Simulation summary

Task: estimate the PBEsol result for Ag2HgPbS2Te2 in C2 (-2% uniaxial strain along [010]).
Answer: D(E) averaged from about 0.2 eV below to about 0.2 eV above E_F 0.251 states/eV per atom, total energy per atom referenced to zero strain 0.628 meV per atom and longitudinal stress in uniaxial tension (+) or compression (−) -0.346 GPa

Task: estimate the HSE06 result for Ge₂HfO₈Ti in I-4 (+1.6% biaxial strain in the (001) plane, other dimensions held).
Answer: energy at which optical absorption first reaches 10 per micrometre 4.220 eV, optical reflectivity at a wavelength of 589 nm 14.00 %, index of refraction at 589 nm 2.196, 589 nm extinction coefficient 0.000, index of refraction at 193 nm 2.423 and 193 nm extinction coefficient 0.921

Q: What does r2SCAN+D3(BJ) give for S₂Se₄TaTe₂V₃ in P3m1?
A: The formation energy per atom is -0.80 eV/atom.

As measured, CF3I (Cmce) has a = 7.535, b = 5.849, c = 19.323 Å (130 K, high-resolution neutron powder diffraction, on the paper's own axes).
Task: estimate the r2SCAN+D3(BJ) result for CF3I in Cmce (at 1.5 GPa).
Answer: lattice parameter a 6.695 Å, unit-cell parameter b 5.583 Å, cell length c 19.14 Å, density 3.638 g cm⁻³, mean nearest-neighbour distance 1.495 Å and shortest bond length from C to its first coordination sphere 1.327 Å

Task: estimate the PBEsol result for a sheet of K2O (on the lattice of Tl2O) (remark: without LO-TO splitting).
Answer: top zone-centre optical mode 426 cm^-1

Q: What does PBEsol give for Au₃B₂Yb in P6/mmm?
A: The wavenumber of the lowest-lying optical phonon at the Brillouin zone centre (negative if imaginary) is -31.97 cm^-1.

Task: estimate the GW (G₀W₀@HSE06) result for PtS₄Zr in P2/m (+0.5% uniaxial strain along [001]).
Answer: calculated energy gap 1.83 eV

Q: What does rev-vdW-DF2 give for CrF6 in R-3 (+1.5% biaxial strain in the (11-20) plane, other dimensions held)?
A: The total energy per atom referenced to zero strain is -0.753 meV per atom and the avg. in-plane stress (+ = tension) is 0.430 GPa.